Calculations on Mo2FeNi3Si3 (Pnma) with r²SCAN yield an E_form of -0.4 eV/atom.
With r2SCAN+rVV10, we obtain for Au2SbI (Pmmn, no. 59) a net magnetization of 0.0 μ_B/atom.
With r²SCAN, we obtain for Cr5Si3 (I4/mcm, no. 140) (spin-paired calculation) an E_form of -0.1 eV/atom. As measured, Cr5Si3 (I4/mcm) has a formation enthalpy of -270 kJ/mol.
With r2SCAN+U, we obtain for ZnWO3 (C2/m) (remark: the magnetic order is undecided) a net magnetization of 0.0 μ_B/atom.
With r2SCAN+rVV10, we obtain for Ta2MnMgSe6 (R3, no. 146) an E_form of -0.9 eV/atom.
Calculations on Fe5LiO4F8 (Cmmm, no. 65) with UppASD on a fit to orders in HSE06 yield an antiferromagnetic ordering temperature T_N taken for the spin dynamics of 576 K, a frequency of the highest-energy spin-wave excitations at 300 K of 18.0 THz and a highest-energy magnon linewidth at 300 K of 1.5 THz.
With HSE06, we obtain for eitelite Na2MgC2O6 an atomic volume of 11 Å^3/atom. As measured, it has a volume of 10.54 Å³/atom (diffraction).
With r²SCAN, we obtain for Ru3Ge2 (R-3m, no. 166) a net magnetization of 0.0 μ_B/atom.
Calculations on AlNiBaSi2 (P3m1, no. 156) with r²SCAN yield an E_form of -0.4 eV/atom.
With r²SCAN, we obtain for CoFeTa2TiGeC3 (P4mm, no. 99) (remark: the magnetic order is undecided) a maximum on-site magnetic moment of 1.92 μB, a saturation magnetic polarisation Js of 0.11 T, a modulus of the electron spin polarization P(EF) of 19 % and a min(E_non-FM) − EFM of -7 meV per magnetic atom.
Calculations on BeF2 (I-42d, no. 122) with r²SCAN yield a net magnetization of 0.0 μ_B/atom.
Calculations on Pt2NiScLa2C4 (Cmcm, no. 63) with r²SCAN yield an E_form of -0.4 eV/atom.
Calculations on Ba2AlOsO6 (Fm-3m) with r²SCAN yield a ρ_calc of 7.89 g/cm³ and a cohesive energy (E_coh) of 5.83 eV/atom.
With r²SCAN, we obtain for Al2MgO4 (I-42m, no. 121) an atomic volume of 12 Å^3/atom. In the lab, Al2MgO4 (Fd-3m) shows a volume of 9.45 Å³/atom (diffraction).
With r²SCAN, we obtain for Nb5N2 (P-1) a ρ_calc of 8.19 g/cm³, a signed distance to the hull of all other phases (positive above) of 23 meV atom⁻¹, a cohesive energy (E_coh) of 6.84 eV/atom and a DOS at EF of 0.46 per eV per atom.
Calculations on Nb3YO6 (R32, no. 155) with r²SCAN yield a net magnetization of 0.0 μ_B/atom.
With r²SCAN, we obtain for AlHfBO5 (P-1) a ρ_calc of 6.36 g/cm³, a signed distance to the hull of all other phases (positive above) of 57 meV atom⁻¹ and a cohesive energy (E_coh) of 7.01 eV/atom.
Calculations on Sr3O2(SO4) (P21/m) with r²SCAN yield a ρ_calc of 4.24 g/cm³, a signed distance to the hull of all other phases (positive above) of 46 meV atom⁻¹ and a cohesive energy (E_coh) of 5.14 eV/atom.
Calculations on In3CaGe4 (P2/c, no. 13) with r²SCAN yield an E_form of -0.2 eV/atom.
Calculations on GeSiSe4 (P21, no. 4) with r2SCAN+rVV10 yield a net magnetization of 0.0 μ_B/atom.
Calculations on Cd4TeSeS2 (I-42m, no. 121) with AFQMC on cohesion (with the RPA's size correction) yield an E_coh (AFQMC) of 2.64 eV/atom and a ratio of the correlation contribution to the total cohesive energy of 41 %.
Calculations on Bi2S6O21 (P-1, no. 2) with r2SCAN+rVV10 yield an atomic volume of 13 Å^3/atom.
Calculations on LaPd5 (P6/mmm) with r²SCAN yield an E_form of -0.6 eV/atom.
Calculations on a ReSnCl6(0001) slab (P-3, no. 147) with r2SCAN+rVV10 yield a VBM depth below vacuum of 6.5 eV.